Computed values

crystal & space group & method & result & lab value \\
\hline
Fe$_{2}$Cs$_{4}$O$_{3}$Te$_{2}$ & P$\bar{3}$m1, No. 164 & DFT-HSE06 & calculated smallest direct band-gap energy E$_{g}$,dir 3.26 eV; calculated density 4.16 g cm⁻³ & - \\
Na2PbO3 & C2/m & DFT-HSE06 & calculated smallest direct band-gap energy E$_{g}$,dir 2.67 eV & - \\
NaBe$_{2}$(BO$_{3}$)F$_{2}$ (sodium beryllium fluoroborate) & C2, No. 5 & DFT-HSE06 & calculated smallest direct band-gap energy E$_{g}$,dir 8.15 eV & - \\
Tl(PF6)Ar2 & P-3m1 & DFT-HSE06 & calculated smallest direct band-gap energy E$_{g}$,dir 7.65 eV & - \\
AlAsO$_{3}$ (aluminum arsenite) & R$\bar{3}$, No. 148 & DFT-HSE06 & calculated smallest direct band-gap energy E$_{g}$,dir 5.70 eV & - \\
strontianite (strontium carbonate) & - & DFT-HSE06 & calculated smallest direct band-gap energy E$_{g}$,dir 6.47 eV & - \\
RbIO$_{3}$ (rubidium iodate) & R3m, No. 160 & DFT-HSE06 & calculated smallest direct band-gap energy E$_{g}$,dir 3.79 eV & optical gap = 4.0 eV (at an unstated temperature) \\
WHfO$_{5}$ & P$\bar{1}$, No. 2 & DFT-PBE & calculated smallest direct band-gap energy E$_{g}$,dir 3.01 eV & - \\
Ca(O$_{2}$)$_{2}$ (calcium superoxide) & P4$_{2}$/mnm, No. 136 & DFT-r2SCAN & calculated smallest direct band-gap energy E$_{g}$,dir 1.03 eV & - \\
LiCdO$_{3}$H$_{3}$ & R3c, No. 161 & DFT-HSE06 & calculated smallest direct band-gap energy E$_{g}$,dir 4.09 eV & - \\
MgB2N2 & R-3m & DFT-HSE06 & calculated smallest direct band-gap energy E$_{g}$,dir 5.46 eV; calculated density 3.44 g cm⁻³; formation energy ΔE$_{cp}$ relative to the most competing phases 436 meV per atom & - \\
TiCu$_{4}$Te$_{4}$ & P$\bar{4}$3m, No. 215 & DFT-HSE06 & calculated smallest direct band-gap energy E$_{g}$,dir 1.72 eV & - \\